Computed values

PBE gives Ga2Y (P6/mmm) a volume of 21.1 Å³/atom. In the lab, it shows a volume of 21.05 Å³/atom (diffraction).